How well do first-principles methods describe zinc-blende InSb?

Volume. Calculations give 35.24 Å³/atom with r2SCAN meta-GGA, 34.93 Å³/atom with PBE0, 35.49 Å³/atom with vdW-DF3-opt2, 36.53 Å³/atom with DFT (PBE), 34.77 Å³/atom with r2SCAN+D3(BJ)-ATM+SOC, 33.71 Å³/atom with DFT-LDA, 34.67 Å³/atom with r2SCAN+D3, 34.82 Å³/atom with r2SCAN+D4, 34.88 Å³/atom with vdW-DF-cx, 34.35 Å³/atom with HISS, 34.97 Å³/atom with PET-MAD-S 1.6 (machine-learned potential), 35.07 Å³/atom with HSE06 hybrid DFT, 33.42 Å³/atom with HSE06+D3 and 36.95 Å³/atom with B3LYP. Experiment gives 33.85 Å³/atom (diffraction), 33.98 Å³/atom (diffraction) and 34.12 Å³/atom (diffraction).

Shear modulus. Calculations give 22.12 GPa with DFT-LDA, 22.41 GPa with r2SCAN meta-GGA, 19.99 GPa with PW91, 22.5 GPa with B3LYP, 19.48 GPa with DFT (PBE), 24.3 GPa with PBE0, 20.3 GPa with DFT (PBEsol), 25.5 GPa with HSEsol, 17.44 GPa with rev-vdW-DF2, 22.91 GPa with r2SCAN+D3(BJ), 19 GPa with revPBE, 23.6 GPa with HSE06 hybrid DFT, 19.7 GPa with vdW-DF-cx and 19.9 GPa with PBE+D3. Experiment gives 24.2 GPa (zincblende, isotropic polycrystal average), 22.1 GPa (isotropic average of measured elastic constants) and 23 GPa (isotropic average).

Transverse speed of sound. Calculations give 1.84 km/s with rVV10, 1.99 km/s with SCAN, 1.951 km/s with PET-MAD-S 1.6 (machine-learned potential), 2.011 km/s with r2SCAN+D3(BJ), 1.804 km/s with MS2, 1.87 km/s with vdW-DF-cx, 1.49 km/s with SevenNet-l3i5 (machine-learned potential), 2.01 km/s with r2SCAN+D3, 2.003 km/s with r2SCAN meta-GGA, 1.95 km/s with DFT-LDA, 1.802 km/s with rev-vdW-DF2, 1.897 km/s with DFT (PBE), 1.902 km/s with DFT (PBEsol) and 1.88 km/s with PBE+D3. In the lab it is 1.91 km/s (293 K).

C11. Calculations give 49.8 GPa with BEEF-vdW, 49.5 GPa with RPBE, 60.67 GPa with DFT (PBEsol), 57.7 GPa with B3LYP, 52.43 GPa with MACE-MPA-0 (machine-learned potential), 62.87 GPa with r2SCAN meta-GGA, 39.31 GPa with vdW-DF2, 66 GPa with DFT-LDA, 59.59 GPa with PBE+D3(BJ), 67 GPa with PBE0, 69.5 GPa with PET-OMAD-S (machine-learned potential), 54.24 GPa with DFT (PBE), 49.41 GPa with SevenNet-l3i5 (machine-learned potential) and 65.1 GPa with HSE06 hybrid DFT. In the lab it is 67 GPa (zincblende, single crystal, 298 K, adiabatic), 64.72 GPa (single crystal, 300 K) and 67.2 GPa (ZnS type, single crystal, adiabatic).

Debye temperature. Calculations give 190 K with DFT (PBE), 186 K with RPBE, 208 K with HSE06 hybrid DFT, 209 K with r2SCANh, 192.7 K with PET-OMAD-S+D3(BJ) (machine-learned potential), 212 K with HSE06+D3, 211 K with PBE0, 202 K with r2SCAN meta-GGA, 198.2 K with PET-MAD-S 1.6 (machine-learned potential), 193.6 K with DFT (PBEsol), 152 K with PET-OMat-S+D3(BJ) (machine-learned potential), 183 K with BEEF-vdW, 200 K with DFT-LDA and 201.5 K with r2SCAN+rVV10. In the lab it is 203 K and 202 K.

Density. Calculations give 5.67 g/cm³ with r2SCAN+rVV10, 5.6 g/cm³ with HSE06 hybrid DFT, 5.88 g/cm³ with HSE06+D3, 5.827 g/cm³ with DFT-LDA, 5.377 g/cm³ with DFT (PBE), 5.576 g/cm³ with r2SCAN meta-GGA, 5.666 g/cm³ with DFT (PBEsol) and 5.64 g/cm³ with r2SCANh. Measurements give 5.775 g/cm³ (298 K).